Simulation summary

At the HSEsol level, Ge2SeTe in Pmn21 shows a computed bandgap energy of 0.8 eV. At the GLLB-SC level, RuAsSe in P2₁/c shows a computed bandgap energy of 1.0 eV. According to HSEsol, Pb₂Mg₂SeTe₃ in P4̄m2 has a computed bandgap energy of 1.0 eV. According to LDA, lead oxalate in C2/c has a computed bandgap energy of 2.7 eV. At the SCAN level, RuAl₂ in Fm3̄m shows a computed bandgap energy of 0.0 eV. As measured, RuAl2 (Fddd) has a band gap of 0.3 eV (polycrystal, 95% dense, Arrhenius fit of resistivity above 500 K). At the GW (G₀W₀@PBE) level, scandium aluminate in R3̄ shows a computed bandgap energy of 7.1 eV. At the MS2 level, a 2D form of InSbGeTe₄ shows a computed bandgap energy of 0.4 eV. At the HSE06+D3(BJ) level, C₆Br₆ in P2₁/c shows a computed bandgap energy of 3.7 eV. At the vdW-DF-cx level, Nb₆MoRu in Cmmm shows a computed bandgap energy of 0.0 eV. At the rev-vdW-DF2 level, IrRhZnAl in F4̄3m shows a computed bandgap energy of 0.0 eV. According to DD-r2SCANH, B₂AsSb in R3m has a computed bandgap energy of 1.3 eV. According to HSE06, AuAgPd6In4 in P3m1 has a computed bandgap energy of 0.0 eV. At the HSE06 level, Cu₂CdHfSe₄ in I4̄2m (+1% [001] uniaxial strain, lateral dimensions fixed) shows a computed bandgap energy of 2.0 eV. At the HSE06 level, HgZn5S5Se in P3m1 shows a computed bandgap energy of 2.1 eV. According to HISS, Ti4GaSiC2 in P-6m2 has a computed bandgap energy of 0.0 eV. According to B3PW91, MgSnP₂O₈ in C2/m (-1% biaxial strain parallel to (010)) has a computed bandgap energy of 5.2 eV. According to r2SCAN+rVV10, C₁₆H₆N₄O₄ in P2₁ (under 1.5 GPa pressure) has a computed bandgap energy of 1.3 eV. According to MS1, Hf₂VS₂Se₄ in P3m1 (at the lattice parameters of Hf₂TaS₂Se₄) has a computed bandgap energy of 0.0 eV. At the M06-2X level, cesium tin bromide in P4/mbm shows a computed bandgap energy of 3.4 eV. According to HLE16, TeAsI in P2₁/m (-1.2% biaxial strain parallel to (100)) has a computed bandgap energy of 1.3 eV. According to GW (G₀W₀@r2SCAN), Sr₃Sn₂GeF₁₈ in R32 has a computed bandgap energy of 10.2 eV. According to HISS, SnAu₂InBi in P3m1 has a computed bandgap energy of 0.0 eV. According to PBEsol+U, Rb₂VF₄ in I4/mmm (uud state) has a computed bandgap energy of 2.3 eV. According to PBEsol, orthorhombic-I hafnium oxide (shear strain of +1.5% between the [001] and [010] directions) has a computed bandgap energy of 4.3 eV. Experiment gives unstrained HfO2 (phase not stated) a band gap of 5.6 eV.